Simulation summary

Q: What does DFT (r2SCAN) give for Ga2Al2N3P in Cmm2?
A: The a-axis length is 6.611 angstrom, the b-axis lattice constant is 6.704 angstrom, the unit-cell edge length c is 4.683 angstrom, the ρ is 4.263 g/cc, the avg. NN distance rNN is 1.994 angstrom and the minimum first-shell distance around P is 2.194 angstrom.

Q: What does DFT (r2SCAN) give for GaAlAsSb in P3m1?
A: The a-axis length is 4.164 angstrom, the unit-cell edge length c is 6.883 angstrom, the ρ is 4.714 g/cc and the avg. NN distance rNN is 2.515 angstrom.

Task: estimate the r²SCAN+D3(BJ) result for F in I4/m (remark: doubtful).
Answer: a-axis length 9.087 angstrom, unit-cell edge length c 3.062 angstrom, ρ 1.997 g/cc, avg. NN distance rNN 1.400 angstrom, minimum first-shell distance around F 1.400 angstrom and largest F–ligand distance in the first coordination shell 1.400 angstrom
In the lab, F2 (solid) shows a density of 1.9 g/cm³.

Q: What does DFT (r2SCAN) give for MgCdSn2Sb4 in I-4?
A: The a-axis length is 6.565 angstrom, the unit-cell edge length c is 12.94 angstrom, the ρ is 5.127 g/cc and the avg. NN distance rNN is 2.825 angstrom.

Q: What does r²SCAN+D3(BJ) give for InGa3Te3S in P3m1 (at 1 GPa)?
A: The a-axis length is 3.999 angstrom, the unit-cell edge length c is 16.43 angstrom, the ρ is 5.392 g/cc, the avg. NN distance rNN is 2.554 angstrom, the minimum first-shell distance around In is 2.549 angstrom and the largest In–ligand distance in the first coordination shell is 2.601 angstrom.

Q: What does DFT (r2SCAN) give for ScGe in Cmcm?
A: The a-axis length is 4.008 angstrom, the b-axis lattice constant is 10.09 angstrom, the unit-cell edge length c is 3.770 angstrom, the ρ is 5.124 g/cc, the avg. NN distance rNN is 2.687 angstrom and the minimum first-shell distance around Ge is 2.613 angstrom.
Experimentally, it has a = 4.007, b = 10.06, c = 3.762 Å (powder, diffraction, on the paper's own axes).

Q: What does DFT (r2SCAN) give for BaMgAu2Sn in F222?
A: The a-axis length is 6.533 angstrom, the b-axis lattice constant is 6.568 angstrom, the unit-cell edge length c is 11.91 angstrom, the ρ is 8.764 g/cc, the avg. NN distance rNN is 2.945 angstrom and the mean bond length at the Ba site for 16-fold coordination is 3.671 angstrom.

Task: estimate the DFT (r2SCAN) result for Sn2Si3C4Ge in P3m1 (+0.5% uniaxial strain along [11-20]).
Answer: a-axis length 3.420 angstrom, unit-cell edge length c 14.32 angstrom, ρ 5.050 g/cc, avg. NN distance rNN 2.025 angstrom, minimum first-shell distance around Ge 2.262 angstrom and largest Ge–ligand distance in the first coordination shell 2.366 angstrom

Task: estimate the DFT (r2SCAN) result for BaCaAg2Zn2 in P-3m1.
Answer: a-axis length 4.662 angstrom, unit-cell edge length c 8.128 angstrom, ρ 5.685 g/cc and avg. NN distance rNN 2.924 angstrom

Q: What does hybrid DFT (HSE06) give for CdGeP2 chalcopyrite (-1% biaxial strain in the (001) plane)?
A: The a-axis length is 5.705 angstrom, the unit-cell edge length c is 10.96 angstrom, the ρ is 4.599 g/cc, the avg. NN distance rNN is 2.388 angstrom, the minimum first-shell distance around Cd is 2.554 angstrom and the largest Cd–ligand distance in the first coordination shell is 2.554 angstrom.
In experiments on unstrained CdGeP2 (I-42d), a = 5.741, c = 10.775 Å. In experiments on unstrained CdGeP2 (chalcopyrite, I-42d), the density is 4.48 g/cm³.

Task: estimate the DFT (r2SCAN) result for ZnNbF6 in P312 (at 20 GPa).
Answer: a-axis length 4.568 angstrom, unit-cell edge length c 4.614 angstrom, ρ 5.422 g/cc, avg. NN distance rNN 1.939 angstrom, minimum first-shell distance around Nb 1.946 angstrom and largest Nb–ligand distance in the first coordination shell 1.946 angstrom

Q: What does hybrid DFT (HSE06) give for Ga5AlP2As4 in R3 (+1.2% uniaxial strain along [1-100])?
A: The a-axis length is 6.906 angstrom, the unit-cell edge length c is 19.52 angstrom, the ρ is 4.592 g/cc, the avg. NN distance rNN is 2.411 angstrom, the minimum first-shell distance around P is 2.387 angstrom and the largest P–ligand distance in the first coordination shell is 2.402 angstrom.

Task: estimate the DFT (r2SCAN) result for BaHfP2 in C2/m.
Answer: a-axis length 6.873 angstrom, b-axis lattice constant 3.966 angstrom, unit-cell edge length c 7.570 angstrom, ρ 6.379 g/cc, avg. NN distance rNN 2.809 angstrom and mean bond length at the Hf site for 6-fold coordination 2.687 angstrom

Q: What does hybrid DFT (HSE06) give for wurtzite CdTe in P63mc?
A: The a-axis length is 4.637 angstrom, the unit-cell edge length c is 7.597 angstrom, the ρ is 5.634 g/cc, the avg. NN distance rNN is 2.842 angstrom, the minimum first-shell distance around Cd is 2.842 angstrom and the largest Cd–ligand distance in the first coordination shell is 2.846 angstrom.
When CdTe (P63mc) is measured, a = 4.57, c = 7.47 Å and the density is 5.9 g/cm³ (wurtzite, 300 K).

Task: estimate the DFT (r2SCAN) result for Sr2TiRuO6 in I4/m (at 20 GPa).
Answer: a-axis length 5.356 angstrom, unit-cell edge length c 7.661 angstrom, ρ 6.349 g/cc, avg. NN distance rNN 2.027 angstrom, minimum first-shell distance around Ti 1.894 angstrom and largest Ti–ligand distance in the first coordination shell 1.902 angstrom

Task: estimate the DFT (r2SCAN) result for Ta2WMoN4 in P3m1.
Answer: a-axis length 2.878 angstrom, unit-cell edge length c 11.58 angstrom, ρ 13.94 g/cc and avg. NN distance rNN 2.188 angstrom

Task: estimate the DFT (r2SCAN) result for Na2BeGeSe3S in P1 (+1.5% biaxial strain in the (001) plane) (remark: doubtful: two programs disagree under PBEsol).
Answer: a-axis length 6.412 angstrom, b-axis lattice constant 6.397 angstrom, unit-cell edge length c 6.445 angstrom and largest Na–ligand distance in the first coordination shell 3.008 angstrom

Task: estimate the DFT (r2SCAN) result for SrMgZn in P4/nmm.
Answer: a-axis length 4.570 angstrom, unit-cell edge length c 8.061 angstrom, ρ 3.497 g/cc and avg. NN distance rNN 3.050 angstrom

Task: estimate the hybrid DFT (HSE06) result for Ba2ZrTiN4 in P4mm.
Answer: a-axis length 4.046 angstrom, unit-cell edge length c 8.283 angstrom, ρ 5.753 g/cc, avg. NN distance rNN 2.182 angstrom, minimum first-shell distance around Ba 2.799 angstrom and largest Ba–ligand distance in the first coordination shell 3.462 angstrom

Task: estimate the DFT (r2SCAN) result for NaRhSe2 in R-3m.
Answer: a-axis length 3.778 angstrom, unit-cell edge length c 19.75 angstrom, ρ 5.790 g/cc and avg. NN distance rNN 2.635 angstrom

Q: What does DFT (r2SCAN) give for BaAl2Se2Te2 in Cccm (+2% uniaxial strain along [100])?
A: The a-axis length is 6.650 angstrom, the b-axis lattice constant is 11.82 angstrom, the unit-cell edge length c is 11.88 angstrom, the ρ is 4.299 g/cc, the avg. NN distance rNN is 2.632 angstrom and the minimum first-shell distance around Ba is 3.532 angstrom.

Task: estimate the hybrid DFT (HSE06) result for AlGe2Sb in I-42d.
Answer: a-axis length 5.946 angstrom, unit-cell edge length c 11.97 angstrom, ρ 4.613 g/cc, avg. NN distance rNN 2.543 angstrom, minimum first-shell distance around Ge 2.503 angstrom and largest Ge–ligand distance in the first coordination shell 2.664 angstrom

Q: What does DFT (r2SCAN) give for Na3AuO in Pm-3m?
A: The a-axis length is 4.534 angstrom, the ρ is 5.022 g/cc and the avg. NN distance rNN is 2.455 angstrom.

Q: What does DFT (r2SCAN) give for α-Bi2O3 (at 10 GPa)?
A: The a-axis length is 5.817 angstrom, the b-axis lattice constant is 7.627 angstrom, the unit-cell edge length c is 7.233 angstrom, the ρ is 10.44 g/cc, the avg. NN distance rNN is 2.161 angstrom and the minimum first-shell distance around O is 2.150 angstrom.
Measurements on Bi2O3 (monoclinic alpha, P21/c) find a = 5.849, b = 8.166, c = 7.51 Å (P21/c setting, on the paper's own axes). Measurements on Bi2O3 (α, P21/c) at ambient pressure find a density of 9.39 g/cm³.